Computed values

We ran HSE on LuLi₃K₂O₄ (space group P1̄, triclinic) and found that its theoretical energy gap is 4.90 eV.
We ran HSE on Li₂PoF₆ (space group P3̄1m, trigonal) and found that its theoretical energy gap is 6.43 eV.
When NaOH·H₂O (space group Cc, monoclinic) is calculated with PBE0, the theoretical energy gap is 6.43 eV.
We ran HSE on CuLi₂P (space group P6₃/mmc, hexagonal) and found that its theoretical energy gap is 0.00 eV.
We ran HSE on CsRbCl2 (space group Pmma) and found that its theoretical energy gap is 6.58 eV.
We ran r²SCAN on NaVWO6 (space group P1) and found that its theoretical energy gap is 2.12 eV.
We ran r²SCAN+rVV10 on SnGd₂O₂Br₄ (space group Imm2, orthorhombic) and found that its theoretical energy gap is 2.57 eV.
When Rb2NaGaSb2 (space group Ibam) is calculated with HSE, the theoretical energy gap is 1.27 eV.
When WSeBr4 (space group I4) is calculated with DD-r²SCANH with spin-orbit coupling, the theoretical energy gap is 2.55 eV.
We ran HSE on KNaB2O4 (space group C2) and found that its theoretical energy gap is 5.90 eV.
Measurements on HgIBr (alloy, Cmc21) find a band gap of 2.7 eV (approximate absorption edge from UV-vis diffuse reflectance). We ran HSE on HgIBr (space group I2₁2₁2₁, orthorhombic) and found that its theoretical energy gap is 2.49 eV.
We ran GGA-PBEsol on InTi4N3 (space group P63/mmc) and found that its theoretical energy gap is 0.00 eV.
When Na5As2H (space group P4mm) is calculated with DD-r²SCANH with spin-orbit coupling, the theoretical energy gap is 1.45 eV.
We ran HSE on TlRb₂AsF₆ (space group Fm3̄m, cubic) and found that its theoretical energy gap is 3.42 eV.
We ran GGA-PBEsol on TlIn(OH)4 (space group C2) and found that its theoretical energy gap is 2.30 eV.
When BiSrRa (space group I4/mmm, tetragonal) is calculated with r²SCAN+rVV10, the theoretical energy gap is 0.00 eV.
When TlBe₂BO₃F₂ (space group R32, rhombohedral) is calculated with r²SCAN, the theoretical energy gap is 4.78 eV.
When BiMg₃Sb (space group P3m1, trigonal) is calculated with HSE, the theoretical energy gap is 0.42 eV.
When ReIrAs₂Te₂ (space group P1̄, triclinic) is calculated with r²SCAN+rVV10, the theoretical energy gap is 0.33 eV.
When HgBa₂O₃ (space group P6̄m2, hexagonal) is calculated with r²SCAN+rVV10, the theoretical energy gap is 2.35 eV.
We ran HSE on SnCaSiS₄ (space group Pnma, orthorhombic) and found that its theoretical energy gap is 2.51 eV.
We ran HSE on P₂Te₄O₁₃ (space group P2₁/c, monoclinic) and found that its theoretical energy gap is 4.50 eV.
When ZrCuTlSe₃ (space group Cmcm, orthorhombic) is calculated with HSE, the theoretical energy gap is 1.04 eV.
We ran r²SCAN on PbHg₂Y (space group P4/mmm, tetragonal) and found that its theoretical energy gap is 0.00 eV.
When In₃TlRbBr₅ (space group P1, triclinic) is calculated with HSE, the theoretical energy gap is 2.45 eV.
Measurements on RbH (Fm-3m) find a band gap of 4.91 eV (powder, optical transmission). We ran HSE on RbH (space group P63/mmc) and found that its theoretical energy gap is 3.77 eV.
We ran r²SCAN on Li2CdZnP2 (space group R3m) and found that its theoretical energy gap is 1.44 eV.
When SrHg2Ge2 (space group I4/mmm) is calculated with r²SCAN, the theoretical energy gap is 0.00 eV.
When ZnTl₂GeO₄ (space group I4̄, tetragonal) is calculated with HSE, the theoretical energy gap is 3.40 eV.
We ran G0W0 with spin-orbit coupling on Cs₂S₂ (space group Immm, orthorhombic) and found that its theoretical energy gap is 3.92 eV.
We ran DD-r²SCANH with spin-orbit coupling on Hg₆PF₉Te₄ (space group R3, rhombohedral) and found that its theoretical energy gap is 4.73 eV.
We ran HSE on VZnLiO₄ (space group Cmcm, orthorhombic) and found that its theoretical energy gap is 4.64 eV.